First-principles data

[PET-OMat-S (machine-learned potential)] Pd2Co6GeSi7 in Pm: Hill-averaged shear modulus GH = 75.45 GPa, Young's modulus E in the Hill approximation = 197.4 GPa, ν (Hill average) = 0.308, longitudinal wave speed cL in a polycrystal = 6.329 km s⁻¹, polycrystalline transverse sound velocity = 3.332 km s⁻¹, θD^el = 474.7 K
[GGA-PBEsol] KLiS in P63/mmc: a-axis lattice constant = 4.186 Å, density ρ = 1.943 g/cm³, mean nearest-neighbour distance = 2.700 Å
[DFT-LDA] KYIn2P2 in Pmm2, at 3 GPa: mean density of states in a window of roughly ±0.2 eV centred on EF = 0.343 states/eV per atom
[GFN1-xTB (tight binding)] GeSi4C5 in P3m1: electron band mass = 0.83 m_0
[GGA-PBE] Ba2YTaO6 in P4/mmm, +1% uniaxial strain along [110] (remark: doubtful): directionally averaged hole effective mass (harmonic mean) = 0.708 m_0
[AM05] rhombohedral ordered Ge2.5Si0.5C in #160, -2% equibiaxial strain in (0001): atomic volume = 16 Å³/atom
[vdW-DF-C09] trigonal tungsten sulfoselenide (WSeS) in #164: directionally averaged hole effective mass (harmonic mean) = 0.688 m_0
[GFN1-xTB (tight binding)] wurtzite gallium arsenide, uniaxial strain ∥ [1-100]: -0.8%: atomic volume = 24 Å³/atom [expt.: unstrained GaAs (F-43m): volume 22.59 Å³/atom (diffraction)]
[GGA-PBEsol] hexagonal TiSiC2 in #186, with the lattice vectors of NbSiC2: mean nearest-neighbour distance = 1.956 Å, ⟨d⟩ from the Ti site to its 4 NNs = 2.048 Å
[GGA-PBE] orthorhombic InAl2P2As in #44: calculated band gap = 1.3 eV
[HSE06@PBE] perovskite BaZrS3 in Pnma, -3% biaxial strain in the (010) plane: calculated band gap = 1.9 eV [expt.: unstrained BaZrS3 (distorted perovskite, Pnma): band gap 1.81 eV (ceramic, 300 K, photoluminescence)]
[PBE+D3(BJ)] trigonal In3B5N8 in #156: atomic volume = 11 Å³/atom
[PET-OMat-S (machine-learned potential)] PbF2 in Fm-3m: atomic volume = 18 Å³/atom [expt.: volume 18.02 Å³/atom (diffraction)]
[GGA-PBE] AuScF4 in R-3m: atomic volume = 14 Å³/atom
[HSEsol] GeS, sheet, -0.5% biaxial strain in its plane: calculated band gap = 2.2 eV
[PET-OMat-S (machine-learned potential)] HfCrN2 in P-3m1: Hill-averaged shear modulus GH = 122.8 GPa, Young's modulus E in the Hill approximation = 311.3 GPa, stiffness matrix element C11 = 371.1 GPa, stiffness matrix element C12 = 94.80 GPa, stiffness matrix element C13 = 159.4 GPa, stiffness matrix element C33 = 474.1 GPa
[GGA-PBEsol] LaCu2AlO4 in C2/m, at 10 GPa: atomic volume = 13 Å³/atom
[GGA-PBE] Y2Al5BN8 in P3m1, on the lattice of Sc2Al5BN8: directionally averaged hole effective mass (harmonic mean) = 0.786 m_0
[GGA-PBE] trigonal MoNbN2 in #156: electronic DOS g(EF) = 0.606 states/eV per atom, average vF = 3.289 10⁵ m/s
[r2SCAN+D3(BJ)] rhombohedral InSbSe3 in #160, -0.75% equibiaxial strain in (0001): electron band mass = 0.18 m_0
[PET-MAD-S 1.6 (machine-learned potential)] cubic Cs4SnS4 in #215: atomic volume = 38 Å³/atom
[PBE+U] HgFeV3O10 in C2/m: atomic volume = 14 Å³/atom
[r2SCAN meta-GGA] ferrous chloride (FeCl2), free-standing 2D crystal: vacuum work function = 5.4 eV
[GGA-PBEsol] rhombohedral bismuth ferrite in #161, -2.25% equibiaxial strain in (0001): magnetic moment per atom = 0.0 μB per atom [expt.: BiFeO3 (perovskite): saturation moment per atom 0.01 μB (in a saturating field, 5 K, weak ferromagnetism of canted antiferromagnet, epitaxial film, SQUID magnetometry)]
[PBEsol+D3] orthorhombic Al2TeO6 in #65: electron band mass = 0.26 m_0
[GFN1-xTB (tight binding)] wurtzite SiGe in P63mc, +2.4% biaxial strain in the (11-20) plane, other dimensions held: min. optical phonon freq. at Γ (imag. as negative) = 67.72 cm⁻¹
[TPSS] Sn2HfTiO6 in Fm-3m: directionally averaged hole effective mass (harmonic mean) = 0.365 m_0
[HSE06@PBE] monoclinic indium germanate, pressurized to 1.5 GPa: calculated minimum direct band gap = 3.865 eV [expt.: In2Ge2O7 (C2/m) at ambient pressure: band gap 4.43 eV]
[GGA-PBEsol] rhombohedral Na2TaNO6 in #155: electron band mass = 2.00 m_0
[AM05] GaAl4Sb5 in I-4: directionally averaged hole effective mass (harmonic mean) = 0.137 m_0
[DFT-LDA] HfMoO5 in Cm, Cm order with 71% unlike pairs (remark: doubtful: it includes the strain energy of another functional's geometry): formation energy from the elements = -2.9 eV/atom
[SCAN] hexagonal PtSTe in #187: mean density of states in a window of roughly ±0.2 eV centred on EF = 0.559 states/eV per atom